Crystal  Symmetry  Case  measured  Functional  Volume [Å³/atom]
Mg6HgS6Se  R3m  -  -  r²SCAN  24
VW3CN3  P-6m2  -  -  SCAN  10
Zr2Ta2Au  I4/mmm  -  -  PET-OMAD-S (machine-learned potential)  19
AsAt3  R-3  at p = 6 GPa  -  HSE06+D3  32
GeSi2  I-4m2  -3% isotropic strain within the (001) plane  -  GGA-PBEsol  20
ordered SnSb1.5As1.5  Fmm2  -  -  r2SCAN+SOC  27
Ag2Al2TeSe3  C2  -  -  PET-MAD-S 1.6+D3(BJ) (machine-learned potential)  26
1T-PdSe2  -  -  PdSe2 (Pbca): volume 21.20 Å³/atom (diffraction)  HSE12s  20
Ru2PtAl3  Cmmm  at 3 GPa  -  HSE  13
Na2TeO3  P321  -  Na2TeO3 (P21/c): volume 14.67 Å³/atom (diffraction)  GGA-PBEsol  15
Na5InO4  C2/m  -  -  MACE-MPA-0 (machine-learned potential)  16
Cs3RbPd2Te2Se2  P1  -  -  vdW-DF3-opt2  34
cassiterite (SnO2)  -  -  volume 11.92 Å³/atom (diffraction)  GGA-PBEsol  12
Mg2Cd2Hg2Te3S3  C2  -  -  GGA-PBEsol  29
Sc2Ga  I4/mmm  -  -  optPBE-vdW  21
TiNbPtAl3  Amm2  -  -  GGA-PBEsol  15
Ba2Mg2P2O  I4/mmm  -  -  r²SCAN  22
HfAgZn  P-6m2  -  -  GGA-PBEsol  17
ScAuGe  F-43m  -1.6% uniaxial strain parallel to [111]  unstrained ScAuGe (P63mc): volume 18.34 Å³/atom (diffraction)  GGA-PBEsol  20
Sr2InTaO6  C2/m  -  volume 13.61 Å³/atom (diffraction)  HSE  13
Pd4Au4Ge  I4/mmm  -  -  rev-vdW-DF2  16
Li2ZnSiS2Te2  C2  -  -  GGA-PBEsol  23
HfRhCuSi2  I-4m2  -  -  GGA-PBEsol  14
PbTiO3  R3m  -  PbTiO3 (P4mm): volume 12.67 Å³/atom (158 K, diffraction)  HSE  12